Simulation summary

Fe2NiPt (Cmmm, orthorhombic) by PBEsol → average DOS within approximately ±0.2 eV of the Fermi level 0.652 states/eV per atom, Fermi-surface average of v_F 4.228 10⁵ m/s, degree of spin polarisation around E_F -47.99 %, maximum local spin moment 2.820 Bohr magnetons
HfGe2Si3N8 (C2), -3% biaxial strain in the (001) plane by rSCAN (remark: doubtful) → directional harmonic mean hole mass ⟨1/m_h*⟩⁻¹ 1.401 m₀
MnCoF2Cl2 (Cmmm) by MACE-MPA-0 (machine-learned potential) → G_VRH 31.04 GPa, VRH Young's modulus 81.51 GPa
ordered Mg0.5Zn0.5SiN2 (Pc, monoclinic) by vdW-DF2 → directional harmonic mean hole mass ⟨1/m_h*⟩⁻¹ 1.206 m₀
alpha-elemental iron, biaxially strained by +3% in the (111) plane by LDA → mean atomic volume 11.0 A^3/atom [lab value: unstrained Fe (Im-3m): volume = 11.84 Å³/atom (diffraction)]
Ta2NbAsO10 (Pm), at 15 GPa by PBE → a 3.807 Å, b 3.697 Å, length of lattice vector c 12.56 Å, ρ_calc 6.479 g/cm³, average nearest-neighbor distance 1.834 Å, smallest first-neighbour distance of niobium 1.808 Å
PbTiO3 (R3m), +2% uniaxial strain along [0001] by r2SCAN → E(ε) − E(0) 2.455 meV/atom, σ_uniaxial (tensile > 0) 3.536 GPa
SnGe (Pmma) by SevenNet-l3i5 (machine-learned potential) → mean atomic volume 29.2 A^3/atom
arsenic (As), ultrathin sheet, uniaxially strained in-plane by +2%, normal to a shortest lattice vector by LDA (remark: doubtful: the gap is so narrow that the bands may be crossed or inverted) → computed electronic band gap 0.10 eV
ordered Cd0.2Zn0.8Te (I-4m2, tetragonal) by PBE → ρ_calc 5.455 g/cm³, average nearest-neighbor distance 2.700 Å, a 4.431 Å, length of lattice vector c 31.38 Å, mean bond length between the Te site and its 4 nearest neighbours 2.716 Å
LaCr9Ge4 (I4/mcm) by PBE → a 8.186 Å, length of lattice vector c 12.02 Å
L12 TiZn3 (Pm-3m, cubic) by PBE → average DOS within approximately ±0.2 eV of the Fermi level 0.778 states/eV per atom, Fermi-surface average of v_F 3.578 10⁵ m/s
ordered Hf0.5Zr0.5Si (Pmc2_1, orthorhombic), strained +1.2% in shear between [001] and [010] by PBE → average DOS within approximately ±0.2 eV of the Fermi level 0.254 states/eV per atom, E(ε) − E(0) 0.756 meV/atom, shear stress 1.151 GPa
PtS4Sn, ultrathin sheet, biaxial in-plane strain ε = +2% by HSE06@PBE → IP 6.86 eV
As5Cr3KO19 (Cm, monoclinic) by PBE+U → maximum local spin moment 2.440 Bohr magnetons
ordered Mg0.5Zn0.5O (P3m1, trigonal), P3m1 chemical order, 17% hetero-pairs by vdW-DF-C09 (remark: doubtful: it includes the strain energy of another functional's geometry) → configurational energy relative to the ordered P3m1 structure containing 33% unlike pairs 2.573 meV/atom
MgS6Zn5 (P3m1, trigonal) by PBEsol → ρ_calc 3.809 g/cm³, average nearest-neighbor distance 2.327 Å, a 3.817 Å, length of lattice vector c 18.78 Å, mean bond length between the Mg site and its 4 nearest neighbours 2.405 Å
Ti2FeAlO6 (Pmm2) by rev-vdW-DF2 → heat of formation -2.34 eV per atom
ordered HfS0.4Se1.6 (P-3m1, trigonal), biaxially strained by -1.5% in the (0001) plane by PBE+D3(BJ) → a 3.639 Å, length of lattice vector c 30.23 Å, ρ_calc 7.609 g/cm³, average nearest-neighbor distance 2.620 Å, smallest first-neighbour distance of sulfur 2.530 Å, longest S bond length in the first coordination shell 2.530 Å
HfS8SiZr2 (P-4m2, tetragonal) by PBE → mean atomic volume 20.3 A^3/atom
AgTaO3 (R-3c), +1.5% uniaxial strain along [1-100] by PBEsol (remark: doubtful) → directional harmonic mean hole mass ⟨1/m_h*⟩⁻¹ 1.738 m₀
ordered Si0.5Ge0.5 (P6_3mc, hexagonal) by PBE (remark: doubtful: the gap is so narrow that the bands may be inverted) → effective mass of electrons 0.25 m₀
H2ScTa (Pmmm, orthorhombic) by LDA (remark: doubtful: it includes the strain energy of another functional's geometry) → heat of formation -0.42 eV per atom
NiCo2Si6 (P-3m1) by MACE-MPA-0 (machine-learned potential) → mean atomic volume 13.1 A^3/atom